First-principles data

formula  space group  case  theory  remark  result  measured
CdHgS₂  P3m1, no. 156  -  GW (G0W0 from PBE)  -  computed band gap 0.72 eV  -
CdHg₄Te₅  Imm2, no. 44  -  DFT (PBEsol)  without LO-TO splitting  ω_max(Γ) 147 cm-1  Hg0.8Cd0.2Te (alloy, F-43m): highest zone-centre phonon 151.5 cm⁻¹ (film, 300 K, far-infrared reflectivity)
WSeTe  -  2D sheet, +2% biaxial strain in its plane  DFT (PBE)  -  energy difference ΔE with respect to the unstrained lattice 9.033 meV/atom; avg. in-plane σ_2D (tension > 0) 2.232 N/m  -
Mo₂SSe₃  -  2D sheet, +0.8% uniaxial strain along a shortest lattice vector  DFT (PBEsol)  doubtful  E_vac − E_CBM 3.76 eV  -
vanadium aluminum carbide MAX phase  P6₃/mmc, no. 194  -1.2% uniaxial strain along [11-20]  DFT-LDA  -  cell volume per atom 11.3 Å³/atom  -
hexagonal H₂CdO₂  -  -  PET-OMAD-S+D3(BJ) (machine-learned potential)  without LO-TO splitting  ω_max(Γ) 3636 cm-1  highest zone-centre phonon 3607 cm⁻¹ (powder, infrared absorption)
RuCoNiSi₆  Imm2, no. 44  -  DFT (PBE)  -  electronic DOS in a window of about ±0.2 eV centered on the Fermi energy 0.380 states/eV per atom  -
HoCo₂Ga₂  Fddd, no. 70  -  DFT (PBE)  -  cell volume per atom 16.6 Å³/atom  -